Calculated properties

When HfMoN2 [P-6m2] is calculated with r2SCAN, the volume is 13 Å3/atom.
When 211 MAX phase Nb2CAl is calculated with PBE, the volume is 15 Å3/atom.
We ran optB88-vdW on purple plague (AuAl2) [Fm-3m] (ε_[111] = -0.5%, uniaxial) and found that its volume is 19 Å3/atom. In experiments on unstrained AuAl2 (Fm-3m), the volume is 18.00 Å³/atom (diffraction).
We ran PET-MAD-S 1.6 (machine-learned potential) on Al1 Ga1 In2 N4 [Pm] (ε_[001] = +1%, uniaxial) and found that its volume is 13 Å3/atom.
We ran PET-OMAD-S (machine-learned potential) on Au1 Ga1 Li2 [F-43m] and found that its volume is 14 Å3/atom. Experimentally, it has a volume of 14.81 Å³/atom (diffraction).
When rutile VO2 [P42/mnm] is calculated with PBEsol, the volume is 10 Å3/atom. Experimentally, it has a volume of 9.77 Å³/atom (diffraction).
We ran PBE on Mg1 N2 Si1 [P3m1] and found that its volume is 11 Å3/atom.
We ran PET-MAD-S 1.6 (machine-learned potential) on NaScHf2O6 [Pmm2] and found that its volume is 14 Å3/atom.
When defect chalcopyrite CdIn2Se4 [I-4] is calculated with PET-OMAD-S (machine-learned potential), the volume is 28 Å3/atom.
When Janus SnSSe [P3m1] is calculated with r2SCAN+D3(BJ)-ATM, the volume is 25 Å3/atom.
We ran PBE on Nb1 Ti1 [Cmmm] and found that its volume is 18 Å3/atom.
When Ag1 Pd1 Sn1 [I4/mmm] is calculated with PBEsol, the volume is 18 Å3/atom.
When Ge1 O2 Sn1 [P4/nmm] ((001) biaxial strain, ε = -3%) is calculated with r2SCAN+rVV10, the volume is 15 Å3/atom.
We ran PBE on Dy3 Ni2 Sn3 [Cmcm] and found that its volume is 22 Å3/atom.
When Ba1 O6 Sr1 Zr2 [Pmm2] is calculated with PBEsol, the volume is 14 Å3/atom.
When B1 Cu2 Ga1 Si2 [P-6m2] is calculated with PBEsol, the volume is 14 Å3/atom.